Calculated properties

tantalum pentoxide (Ta2O5) (Pmmn, no. 59) was studied in r2SCAN (remark: without LO-TO splitting), where its highest zone-center phonon equals 1005 cm-1.
Within r2SCAN, chalcopyrite GaAs0.5P0.5 (at 600 K) is found to have a lattice thermal conductivity (a) of 18 W/(m K), a lattice thermal conductivity (b) of 18 W/(m K) and a lattice thermal conductivity (c) of 18 W/(m K).
BaSF (C2/m, no. 12) was studied in r2SCAN, where its percent change of axes for 1 percent of volume (a) equals 0.28, its percent change of axes for 1 percent of volume (b) equals 0.27 and its percent change of axes for 1 percent of volume (c) equals 0.41.
Within r²SCAN+rVV10, MgBeSn2As4 (I-4, no. 82) (at 600 K) is found to have a frequency below which heat is carried (50%) of 40 cm-1 and a frequency below which heat is carried (90%) of 91 cm-1.
In experiments on MgI2 (P-3m1), the volume is 34.18 Å³/atom (150 K, diffraction). Within r²SCAN+rVV10, CdI2-type magnesium iodide is found to have a volume of 34.3 Å³/atom.
Within r2SCAN, GeNb2O6 (R3m, no. 160) (at 300 K) is found to have a lattice thermal conductivity (a) of 2.1 W/(m K), a lattice thermal conductivity (b) of 2.1 W/(m K) and a lattice thermal conductivity (c) of 1.9 W/(m K).
Within HSE06+SOC, n-type conduction in Bi2TeSe2 (R3m, no. 160) is found to have a highest power factor over relaxation time (300 K) of 1.9 ×10¹⁰ W/(m K² s), a highest power factor over relaxation time (600 K) of 6.3 ×10¹⁰ W/(m K² s) and a highest power factor over relaxation time (900 K) of 12 ×10¹⁰ W/(m K² s).
Within r2SCAN, Ca4DyO(BO3)3 (Cm, no. 8) (remark: without LO-TO splitting) is found to have a highest zone-center phonon of 1356 cm-1.